PBEsol gives TiTaRuAl in P4mm, #99 a bulk modulus of 160 GPa.
PET-OMat-S (machine-learned potential) predicts that delta-TaN has a bulk modulus of 297 GPa. In the lab, TaN (phase not stated) shows a bulk modulus of 288 GPa.
GFN1-xTB (tight binding) gives ZrS2 in P-3m1 (at 3 GPa) (remark: doubtful: it relaxed to a cell whose proportions differ from the given one's by over 8%) a bulk modulus of 59 GPa. When ZrS2 (P-3m1) is measured, the bulk modulus is 32.7 GPa (powder, synchrotron XRD without pressure medium).
PET-OMat-S (machine-learned potential) gives LiCo3Fe3Ge4 in R3m a bulk modulus of 138 GPa.
SevenNet-0 (machine-learned potential) predicts that ordered Ta$_{0.5}$Nb$_{0.5}$C in P-6, #174 has a bulk modulus of 297 GPa.
PET-MAD-S 1.6 (machine-learned potential) predicts that beta-LiAl in Fd-3m, #227 has a bulk modulus of 46 GPa.
LDA predicts that Ga3As2Bi in I-4m2 has a bulk modulus of 60 GPa.
PBEsol predicts that InGaNSb in R3m, #160 has a bulk modulus of 71 GPa.
MACE-MPA-0 (machine-learned potential) gives B3 AlAs a bulk modulus of 86 GPa. In experiments on AlAs (F-43m), the bulk modulus is 77 GPa (zincblende).
MACE-MPA-0 (machine-learned potential) gives ThAu in Cmcm, #63 a bulk modulus of 87 GPa.
PET-OMAD-S (machine-learned potential) gives PdAgCuIn in P3m1, #156 a bulk modulus of 115 GPa.
PBE predicts that YVO$_{3}$ in Pm-3m, #221 (remark: not the ground state) has a bulk modulus of 136 GPa.
CHGNet 0.3.0 (machine-learned potential) gives ordered In$_{0.5}$Al$_{0.5}$N in P3m1, #156 a bulk modulus of 163 GPa.
MACE-MPA-0 (machine-learned potential) gives Mg$_{2}$Hg$_{2}$Se$_{3}$Te in Pm, #6 a bulk modulus of 40 GPa.
MACE-MPA-0 (machine-learned potential) predicts that InAlO2 in P63/mmc has a bulk modulus of 135 GPa.
SevenNet-l3i5 (machine-learned potential) gives TaIrCoNi in Pmmm, #47 a bulk modulus of 250 GPa.
AM05 predicts that NaMgSb in P4/nmm, #129 has a bulk modulus of 28 GPa.
BLYP predicts that cubic perovskite PbTiO$_{3}$ has a bulk modulus of 168 GPa. Experiment gives PbTiO3 (P4mm) a bulk modulus of 81.56 GPa.
PET-MAD-S 1.6 (machine-learned potential) predicts that CuAsF4 in Cmmm has a bulk modulus of 72 GPa.
CHGNet 0.3.0 (machine-learned potential) predicts that DyAl2 in Fd-3m has a bulk modulus of 79 GPa.
PBE gives ordered Al$_{0.5}$Ga$_{0.5}$P in P3m1, #156 a bulk modulus of 80 GPa.
MACE-MPA-0 (machine-learned potential) predicts that EuSnN2 in P3m1 has a bulk modulus of 67 GPa.
SevenNet-0 (machine-learned potential) gives ordered AlAs$_{0.5}$Sb$_{0.5}$ in Ima2, #46 a bulk modulus of 56 GPa.
PET-OMat-S (machine-learned potential) predicts that La2NiGeO6 in P4/mmm has a bulk modulus of 167 GPa.
SevenNet-0 (machine-learned potential) gives Cs$_{5}$RbBr$_{6}$ in P-3m1, #164 a bulk modulus of 12 GPa.
SCAN predicts that bcc W has a bulk modulus of 341 GPa. Experiment gives it a bulk modulus of 310 GPa (bcc, 298 K).
PBEsol predicts that Al$_{3}$P$_{2}$As in Cc, #9 has a bulk modulus of 82 GPa.
PET-MAD-S 1.6 (machine-learned potential) predicts that Re2Ag in Cmmm (remark: doubtful: it relaxed to a cell whose proportions differ from the given one's by over 8%) has a bulk modulus of 260 GPa.
r2SCAN predicts that YIn$_{3}$ in Pm-3m, #221 (in the YTl$_{3}$ lattice) has a bulk modulus of 42 GPa.
MACE-MPA-0 (machine-learned potential) predicts that SmLaRh$_{2}$Pt$_{2}$ in Imm2, #44 has a bulk modulus of 142 GPa.
PBEsol gives ordered ZnSe$_{0.25}$Te$_{0.75}$ in Pm, #6 a bulk modulus of 53 GPa.
LDA gives cubic VN a bulk modulus of 354 GPa. Measurements on VN (Fm-3m) find a bulk modulus of 267.7 GPa (film, from elastic constants measured by line-focus acoustic microscopy).